Calculated properties

Ba3SnTe4 (space group Pmm2)
functional: GAM
cell volume per atom: 45 Å^3/atom

CdZn (space group Pm-3m)
functional: HSE12s
cell volume per atom: 19 Å^3/atom

Ni2Al3 (space group I4/mmm), -1.2% uniaxial strain along [100]
functional: r²SCAN
lattice constant c: 14.19 Å
volumetric mass density: 5.305 g cm⁻³
⟨d_NN⟩: 2.455 Å
shortest center-to-vertex distance in the Al coordination polyhedron: 2.433 Å
longest Al–X distance (X = first-shell neighbor): 2.986 Å
average lateral strain: 0.526 %
measured: unstrained Ni2Al3 (hexagonal, P-3m1): density = 4.76 g/cm³

Sn6S2PoTe3 (space group C2/m)
functional: PET-MAD-S 1.6 (machine-learned potential)
remark: without LO-TO splitting
ω_max(Γ): 149 cm^-1

Ti3S3Se2Te (space group P3m1)
functional: HSE06+D3(BJ)
electronic DOS in a window of about ±0.2 eV centered on the Fermi energy: 0.146 states/eV per atom

Mg7S3Te4 (space group R3m)
functional: SevenNet-0 (machine-learned potential)
elastic tensor component C44: 12.79 GPa
ν_VRH: 0.333
v_L (polycrystal): 4.347 km/s
aggregate shear-wave velocity V_S: 2.175 km/s
Θ_D (elastic): 235.9 K

BaSiOSe2 (space group P212121)
functional: HSE
Θ_D (elastic): 210.4 K

Mg2Zn5S7 (space group R3m)
functional: PBEsol+D3(BJ)
remark: doubtful: it includes the strain energy of another functional's geometry
formation energy: -1.0 eV/atom

CaLaYCu6 (space group P6/mmm)
functional: HSE
remark: doubtful: it includes the strain energy of another functional's geometry
formation energy: -0.1 eV/atom

Ga2Al2P3Sb (space group Cm)
functional: r²SCAN
directional harmonic mean hole mass ⟨1/m_h*⟩⁻¹: 0.242 m0
shear modulus (VRH average): 47.65 GPa
Young's modulus E in the Hill approximation: 118.8 GPa
ν_VRH: 0.246
empirically estimated Vickers hardness: 7.195 GPa

P4SO6 (space group P21/c), at 1 GPa
functional: PBEsol+D3(BJ)
directional harmonic mean hole mass ⟨1/m_h*⟩⁻¹: 0.860 m0

CoPt3Ni3 (space group Imm2)
functional: PET-OMat-S (machine-learned potential)
bulk modulus K: 207 GPa

InGa2TeSe2, 2D slab
functional: LDA
theoretical band gap: 1.2 eV

Sc2CoCrO6 (space group R-3)
functional: GGA-PBEsol
elastic tensor component C44: 85.75 GPa
maximum site-projected spin moment: 2.176 μB
ν_VRH: 0.287
v_L (polycrystal): 7.620 km/s
aggregate shear-wave velocity V_S: 4.167 km/s
Θ_D (elastic): 643.7 K

Pd2Sn3 (space group P6_3/mmc), (10-10)-plane biaxial strain: -1.5%
functional: HSE
cell volume per atom: 21 Å^3/atom

TiW2MoCo8 (space group P3m1)
functional: v2-sregTM
magnetic moment per atom: 0.8 μB/atom

GaAl5SbAs5 (space group Pmm2), applied [100]–[010] shear of +4.5%
functional: r²SCAN
directional harmonic mean hole mass ⟨1/m_h*⟩⁻¹: 0.264 m0
energy relative to the unstrained structure: 4.543 meV/atom
tangential stress: 1.358 GPa

CdMg3Se4 (space group Pmm2)
functional: LDA
cell volume per atom: 26 Å^3/atom

C20H8I2Mn2O8S2 (space group P-1)
functional: r2SCAN+rVV10
formation energy: -0.4 eV/atom

α-mercury sulfide
functional: r2SCAN+D3(BJ)
cell volume per atom: 24 Å^3/atom
measured: volume = 23.55 Å³/atom (diffraction)

CuNbN2 (space group R-3m)
functional: r²SCAN
formation energy: -0.6 eV/atom

CaCuFeGe2 (space group I-4m2), -2.4% biaxial strain in the (001) plane
functional: optB88-vdW
remark: not the ground state
magnetic moment per atom: 0.4 μB/atom

MoPt3 (space group Pm-3m), (001)-plane biaxial strain: -1.5%
functional: GGA-PBEsol
cell volume per atom: 15 Å^3/atom

Ru4PdGa5 (space group P4/mmm)
functional: r²SCAN
formation energy: -0.4 eV/atom

Ca2SF2 (space group P-3m1)
functional: HSE
lattice constant a: 3.929 Å
lattice constant c: 6.516 Å
volumetric mass density: 2.863 g cm⁻³
⟨d_NN⟩: 2.446 Å

Co6PdCu (space group Pmm2)
functional: PET-OMat-S (machine-learned potential)
lowest optical phonon frequency at Γ (imaginary shown as negative): 79.73 cm^-1

Sn5Si4C (space group Imm2)
functional: GGA-PBEsol
formation energy: 0.4 eV/atom

Ni3Sb2 (space group Ibam), +1% biaxial strain in the (001) plane
functional: HSE
theoretical band gap: 0.0 eV

K2CaI4 (space group I4/mmm)
functional: LDA
remark: doubtful: it includes the strain energy of another functional's geometry
formation energy: -1.7 eV/atom

C17H13F3O5S (space group P-1), at p = 0.5 GPa
functional: CHGNet 0.3.0+D3(BJ) (machine-learned potential)
cell volume per atom: 9 Å^3/atom
measured: C17H13F3O5S (P-1) at ambient pressure: volume = 10.85 Å³/atom (273 K, diffraction)

MnIr2Al4 (space group R-3m)
functional: r2SCAN+rVV10
electronic DOS in a window of about ±0.2 eV centered on the Fermi energy: 0.261 states/eV per atom
spin polarisation near the Fermi level: -25.99 %
maximum site-projected spin moment: 3.512 μB

C2Cl4N3P (space group Cmcm)
functional: mBJ
directional harmonic mean hole mass ⟨1/m_h*⟩⁻¹: 2.422 m0